{"formula": "K2Te3", "sg": "Immm", "case": "gap: HSE06, wavelength: 589, thickness: 500", "xc": "r²SCAN", "computed Kane energy of the transition across the least direct gap [eV]": 0.00}
{"formula": "Al1 Bi2 Na3", "sg": "Ibam, #72", "xc": "r2SCAN+rVV10", "density [g/cm³]": 4.91, "energy above competing phases [meV/atom]": 13, "cohesive energy [eV/atom]": 2.41}
{"formula": "As4 Nb1 Rb7", "sg": "Pmn2_1, #31", "expt.": "band gap = 1.8 eV", "xc": "HSE06", "computed least direct gap [eV]": 1.66}
{"formula": "Cl2 Cs1 Tl1", "sg": "Pm, #6", "xc": "r²SCAN", "density [g/cm³]": 4.70, "energy above competing phases [meV/atom]": 20, "cohesive energy [eV/atom]": 3.03}
{"formula": "RbSnBr3", "sg": "Pnma", "xc": "r2SCAN+rVV10", "density-of-states mass of the electrons [mₑ]": 0.46, "electron mass in the lightest direction [mₑ]": 0.22, "electron mass in the heaviest direction [mₑ]": 1.54, "electrons' distance to the next band at their edge [eV]": 0.19, "density-of-states mass of the holes [mₑ]": 0.18, "hole mass in the lightest direction [mₑ]": 0.17}
{"formula": "In1 Pd2 Sb1 Zr2", "sg": "I-42d, #122", "xc": "r²SCAN", "density-of-states mass of the electrons [mₑ]": 1.43, "electron mass in the lightest direction [mₑ]": 0.59, "electron mass in the heaviest direction [mₑ]": 0.64, "electrons' distance to the next band at their edge [eV]": 0.80, "density-of-states mass of the holes [mₑ]": 3.13, "hole mass in the lightest direction [mₑ]": 0.96}
{"formula": "Al1 Be1 F6 Li1", "sg": "P1, #1", "xc": "r²SCAN", "electronic permittivity": 1.75, "lowest optical vibration at Γ [cm⁻¹]": 79, "highest vibration at Γ, with the longitudinal shift [cm⁻¹]": 1045}
{"formula": "B1 H1 Tc2", "sg": "Cmcm, #63", "xc": "r²SCAN", "computed band gap [eV]": 0.00}
{"formula": "Li2Hg3", "sg": "P4/mbm", "xc": "r²SCAN", "share of sunlight that a flat surface absorbs [%]": 23, "plasmonic quality −ε1/ε2 at 300 nm": 1.89, "reflectance at 300 nm [%]": 72, "transmittance of daylight through a film 10 nm thick [%]": 30, "contrast of the reflectance between polarisations at 300 nm [points]": 9}
{"formula": "Ge3 Ir2 Lu3", "sg": "Cmcm, #63", "xc": "r²SCAN", "share of sunlight that a flat surface absorbs [%]": 50, "plasmonic quality −ε1/ε2 at 633 nm": 0.00, "reflectance at 633 nm [%]": 48, "transmittance of daylight through a film 10 nm thick [%]": 34, "contrast of the reflectance between polarisations at 633 nm [points]": 6, "ratio of the second-greatest to the greatest of the three principal plasma energies": 0.64}
{"formula": "scandium oxysulfide", "sg": "P6_3/mmc, #194", "expt.": "volume = 13.43 Å³/atom (diffraction)", "xc": "r²SCAN", "volume [Å³ per atom]": 13.5}
{"formula": "Cl3 H3 Mg1 S1", "sg": "R3m, #160", "xc": "r²SCAN", "volume [Å³ per atom]": 16.4}
{"formula": "Be12 Mo1", "sg": "I4/mmm, #139", "xc": "r²SCAN", "volume [Å³ per atom]": 8.4}
{"formula": "Cl1 Sc1 Te1", "sg": "C2/m, #12", "xc": "r2SCAN+rVV10", "remark": "without LO-TO splitting", "top optical phonon [cm⁻¹]": 326}
{"formula": "ZnAl", "sg": "R-3m", "xc": "r²SCAN", "volume [Å³ per atom]": 15.2}
{"formula": "Al1 Ca2 Na5 O16 P4", "sg": "Cc, #9", "xc": "r²SCAN", "energy of formation [eV per atom]": -2.74}
{"formula": "Ga1 H5 Sr1", "sg": "Pnma, #62", "xc": "r2SCAN+rVV10", "density [g/cm³]": 3.13, "energy above competing phases [meV/atom]": 27, "cohesive energy [eV/atom]": 2.69}
{"formula": "I1 La2 Ni2", "sg": "P-1, #2", "xc": "r²SCAN", "density [g/cm³]": 6.56, "cohesive energy [eV/atom]": 4.47, "states at Fermi level [per eV per atom]": 0.613}
{"formula": "Mo2 Nb1 Si6", "sg": "Fmmm, #69", "xc": "r2SCAN+rVV10", "volume [Å³ per atom]": 13.7}
{"formula": "In2 Mg1 Te3", "sg": "Immm, #71", "xc": "r2SCAN+rVV10", "volume [Å³ per atom]": 28.6}
{"formula": "Pd1 Pt2 Rb2 Te4", "sg": "Fmmm, #69", "xc": "HSE06", "computed least direct gap [eV]": 1.05}
{"formula": "Al1 Ho1 Li1 Sm1", "sg": "F-43m, #216", "xc": "PBEsol, quasi-harmonic to first order", "mean linear thermal expansion at 300 K by PBEsol [10⁻⁶/K]": 11.3, "mean linear thermal expansion from 300 to 1000 K by PBEsol [10⁻⁶/K]": 11.9, "mean Grüneisen parameter at 300 K by PBEsol": 1.00}
{"formula": "Bi2 Na4 Te1", "sg": "C2/m, #12", "case": "wavelength: 633, thickness: 10", "xc": "r2SCAN, for the best-conducting or the mean polarisation", "energy of the lowest plasmon for the best-conducting or the mean polarisation [eV]": 11.66}
{"formula": "C1 F1 In1 N2", "sg": "Pmmm, #47", "xc": "HSE06", "energy of formation [eV per atom]": -0.64}
{"formula": "Bi1 Cl2 In1 S2", "sg": "P2_1/m, #11", "xc": "r²SCAN", "holes' distance to the next band at their edge [eV]": 0.28, "electrons' least distance to the next band, among the states near their edge [eV]": 0.42, "holes' least distance to the next band, among the states near their edge [eV]": 0.05, "limited density-of-states mass of the electrons in r2SCAN [mₑ]": 0.43}
{"formula": "C2 Na1 Si1", "sg": "P-3m1, #164", "xc": "G0W0 with the Wannier-Mott model (from r2SCAN)", "remark": "with the binding by the Wannier-Mott model", "computed optical gap by G0W0 and the Bethe-Salpeter equation [eV]": 2.37}
{"formula": "LiBS4", "sg": "C2/c", "xc": "LDA", "depth of absorption at 30.4 nm by TDDFT [nm]": 247.8, "depth of absorption at 58.4 nm by TDDFT [nm]": 16.1, "reflectance at 30.4 nm by TDDFT [%]": 0.25, "reflectance at 58.4 nm by TDDFT [%]": 11.4, "depth of absorption at 30.4 nm over that at 58.4 nm": 15.4}
{"formula": "Ba2 Ce1 O6 Zr1", "sg": "C2/m, #12", "xc": "DD-r2SCANH with spin-orbit coupling", "computed band gap [eV]": 4.75}
{"formula": "Ba4 Hf3 O12 Po1", "sg": "I4/m, #87", "case": "temperature: 300, carriers: holes, doping: 19", "xc": "r2SCAN's bands with HSE06's correction to the gap (with spin-orbit coupling)", "computed band gap with spin-orbit coupling [eV]": 3.49}
{"formula": "N3 Sc1 Zr2", "sg": "I4/mmm, #139", "xc": "r²SCAN", "volume [Å³ per atom]": 11.8}
{"formula": "Ba11Sb3Te5F21", "sg": "P3m1", "xc": "HSE06+D3", "energy of formation [eV per atom]": -3.29}
{"formula": "cubic sodium antimonide", "expt.": "Na3Sb (P63/mmc): density = 2.69 g/cm³ (X-ray density)", "xc": "r²SCAN", "density [g/cm³]": 3.05, "energy above competing phases [meV/atom]": 23, "cohesive energy [eV/atom]": 2.00}